First-principles data

crystal  space group  system  functional  remark  result  expt.
Sc4PtCu2Al  R-3m  Ni substituting for Cu, 1 in 8  MS-PBEl  doubtful: it includes the strain energy of another functional's geometry  energy of substitution -0.2 eV  -
La3CrAlS7  P63  Cl substituting for S (site 1 of 3), 1 in 14  r2SCAN+rVV10  -  total spin magnetic moment of the cell 9 μB; largest local spin magnetic moment μ$_{spin}$ 3.806 μB  -
(100)-oriented tetragonal Cd5 Se3 Te2 surface  I$\bar{4}$m2, tetragonal  8.8 Å thin film  HISS  -  calculated E$_g$ (direct) 2.318 eV  CdSe0.6Te0.4 (hexagonal, P63mc): band gap 1.55 eV (film, optical absorption)
orthorhombic Ag1 Au3  Cmmm, orthorhombic  -  r2SCAN  -  electronic density of states near the Fermi level (within about 0.4 eV) 0.257 states/eV per atom  -
NiGaAlO4  Imma  neutral Ga-on-Ni antisite, 28-atom cell, from the pure elements  LDA  not the ground state; doubtful: it includes the strain energy of another functional's geometry  defect formation energy -1.7 eV  -
monoclinic Mo4 Nb1 S1 Se9  Cm, monoclinic  -  r2SCAN+D3(BJ)  -  mean interlayer spacing ⟨d⟩ 6.330 Å  -
monoclinic Al3 Ga1 In4 N8  Pm, monoclinic  Al$_\text{i}^{×}$, pure-element reservoirs, 32-atom supercell  HSE06  doubtful: it includes the strain energy of another functional's geometry  defect formation energy 4.2 eV  -
orthorhombic Pb4 S3 Se1  Pmmm, orthorhombic  Pb$_\text{i}^{×}$, pure-element reservoirs, 32-atom supercell  PET-OMat-S (machine-learned potential)  doubtful: it includes the strain energy of another functional's geometry  defect formation energy 2.9 eV  -